Calculated properties

rhombohedral HgCdS2 (space group R3m, rhombohedral) by DFT-PBEsol (remark: without LO-TO splitting) -> highest-frequency Γ mode without LO–TO splitting 291 cm^-1
Ti3AsO2 (space group P-3m1) by DFT-HSE06 (remark: without LO-TO splitting) -> highest-frequency Γ mode without LO–TO splitting 440 cm^-1
orthorhombic SrAu2SiS4 (space group I222, orthorhombic) by PET-MAD-S 1.6 (machine-learned potential) (remark: without LO-TO splitting) -> highest-frequency Γ mode without LO–TO splitting 493 cm^-1
KAg3HfTe4 (space group P-43m) by AM05 (remark: without LO-TO splitting) -> highest-frequency Γ mode without LO–TO splitting 210 cm^-1
Hg3SeTe2 (space group I-4m2), at 2 GPa by DFT-r2SCAN (remark: without LO-TO splitting) -> highest-frequency Γ mode without LO–TO splitting 157 cm^-1
orthorhombic Ti3Mo (space group Imma, orthorhombic) by EAM (force field) (remark: doubtful: it relaxed to a cell whose proportions differ from the given one's by over 8%; without LO-TO splitting) -> highest-frequency Γ mode without LO–TO splitting 320 cm^-1
monoclinic Sr2ScInTe4 (space group P2/m, monoclinic) by DFT-PBEsol (remark: without LO-TO splitting) -> highest-frequency Γ mode without LO–TO splitting 200 cm^-1
monoclinic Mn5Au7 (space group C2/m, monoclinic) by MACE-MPA-0 (machine-learned potential) (remark: without LO-TO splitting) -> highest-frequency Γ mode without LO–TO splitting 195 cm^-1
cubic VSi4 (space group Im-3m, cubic) by MACE-MPA-0 (machine-learned potential) (remark: without LO-TO splitting) -> highest-frequency Γ mode without LO–TO splitting 435 cm^-1
tetragonal V3Ta2Al (space group P4/mmm, tetragonal) by DFT-PBEsol (remark: without LO-TO splitting) -> highest-frequency Γ mode without LO–TO splitting 337 cm^-1
tetragonal Hf2OsPdP2 (space group P-4m2, tetragonal) by PET-OMat-S (machine-learned potential) (remark: without LO-TO splitting) -> highest-frequency Γ mode without LO–TO splitting 283 cm^-1
trigonal K2TiN2 (space group P-3m1, trigonal) by PET-MAD-S 1.6 (machine-learned potential) (remark: without LO-TO splitting) -> highest-frequency Γ mode without LO–TO splitting 596 cm^-1
orthorhombic SrCaAsN (space group Cmcm, orthorhombic) by SevenNet-l3i5 (machine-learned potential) (remark: without LO-TO splitting) -> highest-frequency Γ mode without LO–TO splitting 392 cm^-1
orthorhombic Y2Fe2In (space group Cmmm, orthorhombic) by SevenNet-l3i5 (machine-learned potential) (remark: without LO-TO splitting) -> highest-frequency Γ mode without LO–TO splitting 240 cm^-1
monoclinic BaPbAs (space group P21/m, monoclinic) by PET-MAD-S 1.6 (machine-learned potential) (remark: without LO-TO splitting) -> highest-frequency Γ mode without LO–TO splitting 210 cm^-1
Ti2ZrC (space group P63/mmc) by PET-OMat-S (machine-learned potential) (remark: without LO-TO splitting) -> highest-frequency Γ mode without LO–TO splitting 626 cm^-1
monoclinic In2Ga2N3As (space group Pm, monoclinic) by PET-MAD-S 1.6 (machine-learned potential) (remark: without LO-TO splitting) -> highest-frequency Γ mode without LO–TO splitting 713 cm^-1
monoclinic Sn2Zn3Se2Te3 (space group C2/m, monoclinic) by PET-OMAD-S (machine-learned potential) (remark: without LO-TO splitting) -> highest-frequency Γ mode without LO–TO splitting 150 cm^-1
monoclinic Hg2InAlCl4 (space group Cm, monoclinic) by PET-OMat-S (machine-learned potential) (remark: doubtful: it relaxed to a cell whose proportions differ from the given one's by over 8%; without LO-TO splitting) -> highest-frequency Γ mode without LO–TO splitting 474 cm^-1
B1 InN by PET-OMAD-S (machine-learned potential) (remark: without LO-TO splitting) -> highest-frequency Γ mode without LO–TO splitting 296 cm^-1; vs lab value: InN (F-43m): highest zone-centre phonon 457 cm⁻¹ (film, Raman scattering)
tetragonal Pt5GeP (space group P4/mmm, tetragonal) by GAM (remark: without LO-TO splitting) -> highest-frequency Γ mode without LO–TO splitting 368 cm^-1
monoclinic Ga2BiO5 (space group C2/c, monoclinic) by MACE-MPA-0 (machine-learned potential) (remark: without LO-TO splitting) -> highest-frequency Γ mode without LO–TO splitting 592 cm^-1
tetragonal WCu7 (space group I4/mmm, tetragonal) by MACE-MPA-0 (machine-learned potential) (remark: without LO-TO splitting) -> highest-frequency Γ mode without LO–TO splitting 225 cm^-1
cubic Ti2Co6B (space group Fm-3m, cubic) by MACE-MPA-0 (machine-learned potential) (remark: without LO-TO splitting) -> highest-frequency Γ mode without LO–TO splitting 647 cm^-1
tetragonal Hf4RuN4 (space group I4/m, tetragonal) by MACE-MPA-0 (machine-learned potential) (remark: without LO-TO splitting) -> highest-frequency Γ mode without LO–TO splitting 406 cm^-1
tetragonal Fe3PdNi12 (space group P4/mmm, tetragonal) by PET-OMat-S (machine-learned potential) (remark: without LO-TO splitting) -> highest-frequency Γ mode without LO–TO splitting 279 cm^-1
orthorhombic La4PdO8 (space group Cmmm, orthorhombic) by CHGNet 0.3.0+D3(BJ) (machine-learned potential) (remark: without LO-TO splitting) -> highest-frequency Γ mode without LO–TO splitting 671 cm^-1
rhombohedral RaPbCl6 (space group R-3, rhombohedral) by DFT-PBEsol (remark: without LO-TO splitting) -> highest-frequency Γ mode without LO–TO splitting 260 cm^-1
orthorhombic Ti3Ru5Al4 (space group Pmm2, orthorhombic) by MACE-MPA-0 (machine-learned potential) (remark: without LO-TO splitting) -> highest-frequency Γ mode without LO–TO splitting 378 cm^-1
Ga2Sc3N5 (space group C2/m) by SevenNet-l3i5 (machine-learned potential) (remark: without LO-TO splitting) -> highest-frequency Γ mode without LO–TO splitting 584 cm^-1
cubic BaMoSe3 (space group Pm-3m, cubic) by DFT-PBEsol (remark: without LO-TO splitting) -> highest-frequency Γ mode without LO–TO splitting 224 cm^-1
CoNi2Sn8 (space group P-1) by DFT-PBEsol (remark: without LO-TO splitting) -> highest-frequency Γ mode without LO–TO splitting 274 cm^-1